First-principles data

r²SCAN gives Ta$_2$MoPt$_5$ (Cmmm) a cell parameter a of 7.855 Å, a cell length b of 8.134 Å, a c lattice constant of 3.913 Å, a density ρ of 19.04 g/cm³, a mean distance to the closest neighbouring atom of 2.763 Å and an average distance between Mo and its 12 nearest neighbours of 2.787 Å.
r²SCAN gives Al substituting for Cu in La2CuO4 (Cmce) (1 in 4) a cell parameter a of 5.359 Å, a cell length b of 12.94 Å, a c lattice constant of 5.494 Å, a mean dopant–neighbour distance over the 4 closest atoms of 1.838 Å and a ΔV/V (per-atom volumes) of -0.072 %.
r²SCAN predicts that substitutional bismuth on the antimony site in Mg$_2$RhNiSb$_2$ (C2/c) (1 in every 8 substituted) has a cell parameter a of 8.572 Å, a cell length b of 12.44 Å, a c lattice constant of 6.019 Å, a mean dopant–neighbour distance over the 10 closest atoms of 2.960 Å and a ΔV/V (per-atom volumes) of 0.837 %.
r²SCAN gives substitutional silver on the iridium site (site 1 of 3) in La$_2$ScIr$_4$Sb$_3$ (C222) (1 in every 12 substituted) a cell parameter a of 6.177 Å, a cell length b of 6.220 Å, a c lattice constant of 11.35 Å, a mean dopant–neighbour distance over the 4 closest atoms of 2.704 Å and a ΔV/V (per-atom volumes) of 1.258 %.
r²SCAN gives substitutional copper on the germanium site in Pd$_7$AlGe$_2$ (I4/mmm) (1 in every 6 substituted) a cell parameter a of 4.007 Å, a c lattice constant of 19.34 Å, a mean dopant–neighbour distance over the 8 closest atoms of 2.521 Å and a ΔV/V (per-atom volumes) of -0.473 %.
HSE predicts that KPbF$_2$Br (Cmcm) has a cell parameter a of 6.056 Å, a cell length b of 13.29 Å, a c lattice constant of 5.813 Å, a density ρ of 5.170 g/cm³, a mean distance to the closest neighbouring atom of 2.632 Å and a minimum nearest-neighbour distance of 2.359 Å.
r²SCAN gives HfNiAuAl (P-3m1) a cell parameter a of 4.241 Å and a c lattice constant of 8.338 Å.
r²SCAN gives TiAl3-type Pd$_3$In (I4/mmm) a cell parameter a of 4.121 Å and a c lattice constant of 7.532 Å. Experiment gives it a = 4.1, c = 7.476 Å.